Computed values

With DFT-r2SCAN, we obtain for MoSmO4Cl (No. 12) a bulk modulus of 75 GPa.

Calculations on Sc3SiSe2 (Immm) (spin-orbit: if heavy) with DFT-r2SCAN yield a logarithmic mean energy of the phonons that couple of 22.7 meV and a product of λ and the phonons' mean square energy in r2SCAN, with any correction for spin-orbit coupling of 150 meV².

Calculations on CuY2Ge4O12 (No. 2) with r²SCAN+U yield a bulk modulus of 102 GPa.

With DFT-r2SCAN, we obtain for a (4 0 -1)-oriented η2-AlCu surface (No. 12) a work function of 4.43 eV.

Calculations on Nb8SrO14 (No. 55) (temperature: 600, bands: hse06, carriers: electrons, doping: 19) with AMSET without the carriers' screening of phonons (r²SCAN's bands fitted to HSE06's, with spin-orbit coupling) yield a mobility of electrons at 600 K by AMSET of 6 cm²/(V s), a mobility of electrons at 600 K by AMSET along the second-best axis of 4 cm²/(V s), a share of polar phonons in the pure crystal's scattering of electrons at 600 K of 99 %, a rate at which polar phonons scatter electrons in the pure crystal at 600 K of 228.0 per ps, a mobility with 10¹⁹ electrons per cm³ at 600 K by AMSET of 6 cm²/(V s) and a conductivity with 10¹⁹ electrons per cm³ at 600 K by AMSET of 10 S/cm.

With Boltzmann equation in r²SCAN+rVV10, we obtain for AlGaZnS4 (No. 82) a ratio of the best direction's lattice thermal conductivity to the worst's at 300 K by the Boltzmann equation in r2SCAN of 1.26, a lattice thermal conductivity in its worst direction at 300 K by the Boltzmann equation in r2SCAN of 11.94 W/(m K), a mean width of the phonons, as a share of their frequency, in r2SCAN with dispersion forces at 300 K of 0.8 % and a mean lattice thermal conductivity at 300 K by the Boltzmann equation in r2SCAN of 12.98 W/(m K).

With DFT-r2SCAN, we obtain for Rb2AuI4 (Pbam) a formation energy of -1.01 eV/atom.

With PBEsol, with HSE06's band energies, we obtain for Li2HgSiTe4 (I-42m) a weighted electron mobility, the mobility times the density-of-states mass to the power 3/2 of 39 cm²/(V s) and an electron mobility along c, where the crystal is tetragonal, trigonal or hexagonal of 380 cm²/(V s).

Calculations on Mn2FeB2 (P4/mbm) with time-dependent r²SCAN yield a main peak of electron energy loss by TDDFT of 25.3 eV.

With r²SCAN's bands fitted to HSE06's (with spin-orbit coupling), we obtain for HgSiN2 (No. 33) a band gap of the bands used, in HSE06 with spin-orbit coupling of 1.62 eV.

With DFT-r2SCAN, we obtain for the (021) surface of Ag2SiO3 (P212121) (remark: may be polar) a surface energy of 0.87 J/m2.

Calculations on K4Si23 clathrate with DFT-r2SCAN yield a share of the positive part of the expansion at 300 K that modes with a negative Grüneisen parameter cancel, by r2SCAN of 0.00 % and a mean linear thermal expansion at 300 K in the full quasi-harmonic approximation by r2SCAN of 9.5 10⁻⁶/K.

With ensemble Monte Carlo (on r²SCAN's valleys corrected by HSE06), we obtain for SnCd2GeP4 (No. 82) a mean velocity of electrons over their first 50 nm at 100 kV/cm of 4.20 10⁷ cm/s and a drift velocity of electrons at 100 kV/cm of 0.73 10⁷ cm/s.

Calculations on ytterbium(II) bromide (YbBr2) (No. 225) with DFT-r2SCAN yield a net magnetic moment of 0.00 μB/atom.

Calculations on 8H-zinc sulphide with an optimally tuned hybrid (PBE-based) yield a tuned share of exact exchange at short range of 34.2 % and a spread of the Wannier function that it's tuned on of 2.05 Å².

Calculations on La4Si3 (No. 220) with Boltzmann equation in the hybrid HSE06 (remark: without scattering by electrons; metallic, and in good metals electrons carry most of the heat; the lattice part leaves out scattering by electrons, so may be too high) yield a ratio of the best direction's lattice thermal conductivity to the worst's at 300 K by the Boltzmann equation in HSE06 of 1.00, a lattice thermal conductivity in its worst direction at 300 K by the Boltzmann equation in HSE06 of 3.09 W/(m K) and a mean lattice thermal conductivity at 300 K by the Boltzmann equation in HSE06 of 3.09 W/(m K).

With PBEsol, quasi-harmonic to first order, we obtain for quaternary Heusler MnCoNiSn (F-43m) a mean linear thermal expansion at 300 K by PBEsol of 10.1 10⁻⁶/K, a mean linear thermal expansion from 300 to 1000 K by PBEsol of 10.6 10⁻⁶/K, a mean Grüneisen parameter at 300 K by PBEsol of 1.66 and a thermal pressure coefficient at 300 K by PBEsol of 5.04 MPa/K.

With DFT-r2SCAN, we obtain for Sm2C3N6 (No. 12) a lattice thermal conductivity along a at 300 K by the Boltzmann equation in r2SCAN of 5.75 W/(m K), a lattice thermal conductivity along b at 300 K by the Boltzmann equation in r2SCAN of 7.04 W/(m K), a lattice thermal conductivity along c at 300 K by the Boltzmann equation in r2SCAN of 11.11 W/(m K), a free path beyond which half of the heat is carried at 300 K by the Boltzmann equation in r2SCAN of 39.4 nm, a mean lattice thermal conductivity with one isotope of each element at 300 K by the Boltzmann equation in r2SCAN of 8.18 W/(m K) and a share of the heat-carrying phonons' scattering that is by four-phonon collisions at 300 K by the Boltzmann equation in r2SCAN of 12.3 %.

Calculations on Ti6Bi7LaO24 (No. 1) with r²SCAN with independent particles and HSE06's gap yield a Abbe number of 24.3, a spread of the onset of absorption between polarisations of 0.33 eV, an electronic permittivity by independent particles of 5.40, a limiting solar efficiency of a film 500 nm thick of 0.0 % and an absorption coefficient at 589 nm of 0.00 per μm.

Calculations on VMgO3 (No. 63) with r²SCAN+U yield a free path beyond which half of the heat is carried at 300 K by the Boltzmann equation in r2SCAN+U of 66.2 nm and a share of the heat-carrying phonons' scattering that is by four-phonon collisions at 300 K by the Boltzmann equation in r2SCAN+U of 21.9 %.

With r²SCAN, at 300 K with vibrations, we obtain for cadmium sulphide (CdS) (No. 186) a volume at 300 K with vibrations by r2SCAN of 25.52 Å³ per atom. Experimentally, CdS (F-43m) has a volume of 24.81 Å³/atom (diffraction).

Calculations on ZnCa4O5 (No. 79) with a fit to the RPA's screening (on r²SCAN's bands) yield an inverse range of the screening of 1.45 Å⁻¹.

Calculations on YB (No. 166) with r²SCAN+D4 yield a volume of 17.1 Å³/atom.

With r²SCAN+D4, we obtain for Cu2SiSe3 (No. 144) a net magnetic moment of 0.00 μB/atom.